Calculated properties

1. trigonal TiMo2Se6 in P3m1, no. 156, +3.6% shear strain between [1-100] and [11-20]: DFT-LDA (remark: doubtful: the average over energy may be far from the value at the Fermi level itself, and can even change the other way) mean density of states in a window of roughly ±0.2 eV centred on E_F 0.201 states/eV per atom
2. 2H-gallium(III) phosphide, +3% shear strain between [1-100] and [0001]: HSE mean nearest-neighbour (NN) spacing 2.354 Å, d_min(Ga–first shell) 2.353 Å, largest Ga–ligand distance in the first coordination shell 2.372 Å
3. rhombohedral Hf5Ti2N3 in R-3m, no. 166: PBEsol+DMFT computed band gap 0.00 eV
4. rhombohedral SrCu6F8 in R-3, no. 148: PET-MAD-S 1.6 (machine-learned potential) mean atomic volume 12.4 Å^3/atom
5. monoclinic BaZnIn in C2/m, no. 12: PET-OMAD-S (machine-learned potential) mean atomic volume 27.8 Å^3/atom
6. monoclinic ordered AgAlS1.5Te0.5 in C2, no. 5: PBEsol+D3(BJ) (remark: doubtful: it includes the strain energy of another functional's geometry) formation energy from the elements -0.60 eV per atom
7. monoclinic CoNi3Au2Sn8 in Pm, no. 6: r²SCAN formation energy from the elements -0.15 eV per atom
8. ZnAt2 in P63mc: RS-DDH computed band gap 2.06 eV
9. hexagonal UPtIn in P-62m, no. 189, +1.5% biaxial strain in the (10-10) plane: GGA-PBEsol mean atomic volume 21.2 Å^3/atom
10. orthorhombic CS2 (carbon disulphide) in Pnma, no. 62: HSE06+D3 computed band gap 4.16 eV
11. Lu5Se4S in I4/mmm, -1% biaxial strain in the (001) plane: HSE computed band gap 0.00 eV
12. orthorhombic YLuSi2 in Amm2, no. 38: HSEsol average Fermi velocity 5.833 10⁵ m/s
13. tetragonal AgInSe2 (silver indium diselenide) in P42/m, no. 84: AM05 K_0 6 GPa; vs experiment: AgInSe2 (chalcopyrite, I-42d): bulk modulus = 42 GPa
14. rhombohedral Ni2Cu4Al in R3m, no. 160, -2.4% biaxial strain in the (0001) plane: r²SCAN mean density of states in a window of roughly ±0.2 eV centred on E_F 0.568 states/eV per atom, highest spin moment of any atom 0.449 Bohr magnetons
15. orthorhombic Li3PO4 (trilithium phosphate) in Pnma, no. 62, +1% biaxial strain in the (010) plane: AM05 computed lowest direct band-gap energy E_dir 6.028 eV; vs experiment: unstrained Li3PO4 (Pnma): optical gap = 8.16 eV (single crystal, 293 K, optical absorption edge at K = 100 cm-1)
16. tetragonal PtPd3Ni4 in I4/mmm, no. 139: GGA-PBEsol lattice constant a 3.771 Å, lattice parameter c 14.24 Å, mass density 12.29 g cm⁻³, mean nearest-neighbour (NN) spacing 2.591 Å, d_min(Pd–first shell) 2.590 Å, largest Pd–ligand distance in the first coordination shell 2.666 Å
17. tetragonal Pd2AuMg in P42/mmc, no. 131, +1% uniaxial strain along [110]: rev-vdW-DF2 mean density of states in a window of roughly ±0.4 eV centred on E_F 0.310 states/eV per atom
18. rhombohedral In4BAs4Sb in R3m, no. 160: MACE-MPA-0 (machine-learned potential) (remark: without LO-TO splitting) highest phonon wavenumber at q = 0 (without LO–TO splitting) 460 cm-1
19. tetragonal Li2BaGeO4 in I-42m, no. 121: PBEsol+D3(BJ) electron effective mass 0.46 mₑ
20. monoclinic ordered Cs2Zn0.5Cd0.5SbH in Pm, no. 6, -0.5% uniaxial strain along [001]: GGA-PBEsol electron effective mass 0.38 mₑ
21. monoclinic Sn5Se5S in Cm, no. 8: r²SCAN computed band gap 0.00 eV
22. Pb2Cd4SSe5 in P3m1: HSE computed band gap 1.47 eV
23. tetragonal MnFePtNi5 in P4/mmm, no. 123, on the lattice of MnFeCoNi5: GGA-PBEsol mean nearest-neighbour (NN) spacing 2.446 Å, mean distance between the platinum site and the 12 closest atoms 2.499 Å
24. KAsSeTe in R3m: GGA-PBEsol mean atomic volume 28.2 Å^3/atom
25. rhombohedral ordered In0.125Sc0.875N in R-3m, no. 166: SevenNet-0 (machine-learned potential) elastic stiffness c44 84.15 GPa, isotropic Poisson ratio (VRH) 0.275, longitudinal sound speed in the polycrystalline material 7.842 km/s, S-wave velocity of the polycrystalline material 4.371 km/s, Debye temperature from elastic constants 639.4 K
26. D022 VPd3: GGA-PBEsol mean atomic volume 14.0 Å^3/atom; vs experiment: volume = 14.34 Å³/atom (diffraction)
27. Y8Pd in P-62m, -0.8% biaxial strain in the (0001) plane: r²SCAN mean density of states in a window of roughly ±0.2 eV centred on E_F 1.232 states/eV per atom, ΔE vs. the undeformed cell 0.706 meV atom⁻¹, mean biaxial stress (tension positive) -0.643 GPa
28. cubic CSe2 (carbon diselenide) in Pa-3, no. 205: evGW0@r2SCAN computed band gap 4.69 eV
29. MgCd3O4 in Pmmm, +1.5% biaxial strain in the (001) plane: r²SCAN computed lowest direct band-gap energy E_dir 0.464 eV
30. monoclinic ordered CdPb2I5.5Br0.5 in Pm, no. 6: rVV10 (remark: doubtful) electron effective mass 0.67 mₑ
31. monoclinic Sr2Cu2SnSe5 in C2/m, no. 12: BEEF-vdW (remark: doubtful: it includes the strain energy of another functional's geometry) formation energy from the elements -0.95 eV per atom
32. VCoFe in P4/nmm: GGA-PBEsol mass density 8.181 g cm⁻³, mean nearest-neighbour (NN) spacing 2.392 Å, lattice constant a 2.888 Å, lattice parameter c 8.068 Å, mean distance between the cobalt site and the 8 closest atoms 2.448 Å